Computed values

When Ti3VN4 (Pm-3m) is calculated with r²SCAN, the crystallographic density D$_x$ is 5.54 g cm⁻³, the formation energy with respect to competing phases is 1 meV per atom, the cohesive energy is 6.53 eV atom⁻¹ and the D(E$_F$) is 0.29 per eV per atom.
When SrAl$_2$S$_4$ (strontium thioaluminate) (Fddd, No. 70) is calculated with r2SCANh (remark: without LO-TO splitting), the highest-frequency Γ mode without LO–TO splitting is 532 cm^-1.
We ran G0W0 from r2SCAN (with r2SCAN's spin-orbit coupling added) on BiTeCl (P63mc) and found that its theoretical smallest direct gap from G0W0 with spin-orbit coupling is 1.22 eV and its theoretical difference between the direct and fundamental band gaps (G0W0+SOC) is 0.04 eV.
When GaP (gallium phosphide) (temperature: 300) is calculated with r²SCAN, the LTC in the direction of easiest heat flow at 300 K from the phonon Boltzmann equation at the r2SCAN level is 102.16 W m-1 K-1, the r2SCAN-BTE orientationally averaged lattice thermal conductivity at 300 K in the isotopically pure limit is 113.07 W m-1 K-1, the four-phonon scattering rate of heat-carrying phonons normalized to their total rate at 300 K (Boltzmann equation, r2SCAN functional) is 14.8 %, the thermal-conductivity-weighted median phonon mean free path at 300 K from r2SCAN BTE calculations is 727.4 nm, the r2SCAN phonon thermal conductivity in the a direction at 300 K from Boltzmann transport theory is 102.16 W m-1 K-1 and the lattice thermal cond. κ$_{latt}$ ∥ b (T = 300 K, r2SCAN, Boltzmann eq.) is 102.16 W m-1 K-1. In experiments on it, the thermal conductivity is 77 W/(m K) (300 K, handbook value).
When Mn$_3$Co$_4$Ge (R$\bar{3}$m, No. 166) is calculated with r²SCAN, the crystallographic density D$_x$ is 8.55 g cm⁻³, the formation energy with respect to competing phases is 31 meV per atom, the cohesive energy is 4.26 eV atom⁻¹ and the D(E$_F$) is 0.55 per eV per atom.
When LSO (LSO) is calculated with r²SCAN, the net magnetization is 0.00 μB/atom.
When Ag$_2$CuSbTe$_4$ (I$\bar{4}$2m, No. 121) is calculated with HSEsol, the E$_{form}$ is -0.08 eV atom⁻¹.
We ran r²SCAN on a (11$\bar{2}$0)-oriented ZnBe$_3$Te$_4$ surface (R3m, No. 160) and found that its E$_{vac}$ − E$_{VBM}$ is 5.49 eV.
When Sr2Pt2Cu (Immm) is calculated with r²SCAN, the volume is 22.7 Å^3/atom.
We ran Boltzmann equation in r2SCAN on Cs2Mo3O10 (C2/c) and found that its r2SCAN BTE mode-averaged phonon linewidth normalized by frequency at 300 K is 24.64 %.
When Hf2AlGe3 (Amm2) is calculated with the Boltzmann equation for a metal (r2SCAN, scaled by Ziman's formula, with PBEsol's spin-orbit correction), the r2SCAN Ziman electron-phonon resistivity at 77 K, SOC-corrected where applicable is 3.02 μΩ-cm.
We ran optB86b-vdW on Ba$_2$PtCu (R3m, No. 160) and found that its E$_{form}$ is -0.46 eV atom⁻¹.
We ran r²SCAN on Ag$_2$BeSnS$_4$ (I$\bar{4}$2m, No. 121) and found that its incompressibility is 66 GPa.
We ran r²SCAN on Mg$_5$FeRh$_6$ (P4/mmm, No. 123) and found that its net magnetization is 0.38 μB/atom.
We ran r2SCAN with the gap of HSE06, with independent particles on BaAg$_2$Te$_2$ (Pnma, No. 62) and found that its largest principal value of the long-wavelength refractive index n$_∞$ is 3.02 and its E$_0$ (Wemple-DiDomenico model) is 3.7 eV.
When zinc-blende ZnO is calculated with r²SCAN, the largest squared coupling factor of the longitudinal thickness mode is 4.7 %, the maximum longitudinal piezoelectric coefficient d$_{33}$ is 7.4 pC/N, the piezoelectric coefficient e$_{33}$ along the direction of its maximum is 0.99 C/m2, the highest e$_{31}$,f of a substrate-clamped film is 0.93 C/m2, the largest g$_{33}$ over all crystal orientations is 79.5 mV m/N and the maximum energy harvesting figure of merit e$_{31}$,f²/ε is 10.1 GPa.
When Ba$_3$Tl$_4$Pb$_7$ (C2/m, No. 12) is calculated with r²SCAN, the theoretical electronic band gap is 0.00 eV.
When Ca$_2$Ga$_2$SeS$_4$ (P$\bar{3}$m1, No. 164) (temperature: 300, mass of: Ga, mass: 114.8) is calculated with Boltzmann equation in r2SCAN+rVV10, with Ga's mass set to 114.8, the directionally averaged κ$_L$ at 300 K from the r2SCAN phonon BTE with one element's mass altered is 7.14 W m-1 K-1, the lattice thermal conductivity along the most conductive direction at 300 K (BTE, r2SCAN, atomic mass of one element changed) is 9.97 W m-1 K-1, the lattice thermal conductivity along the least conductive direction at 300 K (BTE, r2SCAN, one element's atomic mass modified) is 1.48 W m-1 K-1, the lattice thermal conductivity anisotropy κ$_{max}$/κ$_{min}$ at 300 K with one element's mass changed (BTE, r2SCAN) is 6.73, the κ$_{lat}$ (avg., isotopically pure, 300 K, r2SCAN-BTE, mass of one element modified) is 7.32 W m-1 K-1 and the average frequency-normalised phonon broadening at 300 K from Boltzmann transport in r2SCAN with a modified mass for one element is 1.39 %.
When ZrSnTe (P4/nmm, No. 129) (gap: HSE06, wavelength: 450, period: 100, width: 30, height: 150) is calculated with r2SCAN+rVV10, with independent particles, the film refractive index at 450 nm is 3.86 and the extinction coefficient k of the film at 450 nm is 2.41.
When Sr$_3$Ga$_2$O$_6$ (I4/mmm, No. 139) is calculated with DD-r2SCANH with spin-orbit coupling, the theoretical electronic band gap is 4.03 eV.
We ran PBEsol on CaCu$_2$Al$_3$ (P6/mmm, No. 191) and found that its resistivity of a square wire of width 8 nm at 300 K is 18.9 μΩ-cm.
When CuSbS3 (R-3) is calculated with HSE06, the theoretical smallest direct gap is 0.93 eV and the theoretical E$_g$^SOC is 0.86 eV.
When ZrFe$_3$ (R$\bar{3}$m, No. 166) is calculated with r²SCAN, the volume is 14.3 Å^3/atom.
When CuIn$_2$Se$_3$I (Cm, No. 8) is calculated with HSE06, the lattice thermal conductivity along the most conductive direction at 300 K from the Boltzmann transport equation with HSE06 is 3.61 W m-1 K-1.